β-brass (CuZn) / r2SCAN / average DOS within approximately ±0.2 eV of the Fermi level 0.236 states/eV per atom / average Fermi velocity 14.06 10⁵ m/s / arithmetic mean of the Voigt and Reuss shear moduli 38.69 GPa / Hill-averaged Young's modulus 105.7 GPa / elastic modulus C11 141.8 GPa / elastic modulus C12 127.0 GPa [observed: shear modulus 36.9 GPa (298 K, Hill average of single-crystal elastic constants, ultrasonic), C11 127.9 GPa (beta-brass, single crystal, 298 K, ultrasonic pulsing), C12 110 GPa (B2, single crystal, 298 K); CuZn (bcc): Young's modulus 98.067 GPa (polycrystal)]
orthorhombic NbO5Ta [Pmc2_1], ε_[100] = -4.5%, uniaxial / PBEsol / hole effective mass (harmonic mean over directions) 1.584 m_e / uniaxial tensile stress (negative in compression) -13.04 GPa
cubic LiNaSe [F-43m], ε_biax = -1.5% in the (001) plane / GLLB-SC / hole effective mass (harmonic mean over directions) 0.893 m_e
cubic Cl4LiNa3 [P-43m] / PBEsol / ΔHf -1.77 eV atom⁻¹
TiMoN2 [P-6m2] / PBEsol / softest optical mode frequency at q = 0 (negative if unstable) 245.7 cm⁻¹
tetragonal ClHgI [P-4m2] / LAK (remark: doubtful) / hole effective mass (harmonic mean over directions) 0.632 m_e
wurtzite GaN [P63mc], on the lattice of AlN / PBEsol / theoretical bandgap energy 2.45 eV [observed: unstrained GaN (wurtzite, P63mc): band gap 3.5 eV]
WMoS2Se2 [P3m1] / PBE+D3(BJ) / ΔHf -0.79 eV atom⁻¹